Task: estimate the HSE06 hybrid DFT result for the (010) surface of Rb2Na3Br5 (C2/m) (8.9 Å film).
Answer: calculated direct band gap 4.601 eV

Q: What does GW (G0W0 from HSE06) give for a 2D form of HfS2 (R-3m) (thickness of 2 layers)?
A: The calculated direct band gap is 3.684 eV.

Q: What does r²SCAN+rVV10 give for Ca2HgI4 (R-3m)?
A: The calculated direct band gap is 3.559 eV.

Task: estimate the WC result for the (1 0 1) facet of alpha-cristobalite SiO2 (4.1 Å thick).
Answer: calculated direct band gap 5.942 eV
Experimentally, bulk SiO2 (P42/mnm) has an optical gap of 8.75 eV (single crystal, 290 K, optical absorption threshold).

Task: estimate the HISS+SOC result for a 2D form of ZnPSeS2 (C2/m) (thickness of 2 layers).
Answer: calculated direct band gap 3.715 eV

Q: What does BEEF-vdW give for barytocalcite BaCaC2O6?
A: The calculated direct band gap is 4.951 eV.

Q: What does PBEsol+D3(BJ) give for the (11-20) facet of Cd3ZnS2Te2 (P3m1) (8.5 Å thick)?
A: The calculated direct band gap is 1.603 eV.

Q: What does DFT-LDA give for the (100) surface of LaZnPO (P4/nmm) (12.0 Å film)?
A: The calculated direct band gap is 1.035 eV.
Measurements on bulk LaZnPO (P4/nmm) find a band gap of 1.5 eV (approximate).

Q: What does HSE06@PBE give for the (11-20) facet of LaLuO3 (P3m1) (3.7 Å thick)?
A: The calculated direct band gap is 4.573 eV.
Measurements on LaLuO3 (Pnma) find an optical gap of 5.6 eV (at an unstated temperature, on a single crystal).

Task: estimate the HSE06 hybrid DFT result for the (100) surface of Cd3Hg2S4Se (I-4m2) (6.3 Å film).
Answer: calculated direct band gap 1.830 eV

Task: estimate the HSE06 hybrid DFT result for the (10-11) facet of SrAs2O6 (P6_3/mcm) (5.9 Å thick).
Answer: calculated direct band gap 5.053 eV

Task: estimate the HSE06 hybrid DFT result for the (10-10) facet of KRhTe2 (P-3m1) (14.1 Å thick).
Answer: calculated direct band gap 1.123 eV

Task: estimate the HSE06 hybrid DFT result for the (11-20) facet of BaCdOPo (P6_3mc) (4.5 Å thick).
Answer: calculated direct band gap 2.795 eV

Task: estimate the r²SCAN+D3(BJ) result for a sheet of PtTeSe4 (P-1) (1 layer).
Answer: calculated direct band gap 0.735 eV

Q: What does r2SCAN meta-GGA give for Ba2AuP (R3m)?
A: The calculated direct band gap is 1.040 eV.

Q: What does GW (G0W0 from r²SCAN) give for K2MgSnTe4 (I-42m)?
A: The calculated direct band gap is 2.414 eV.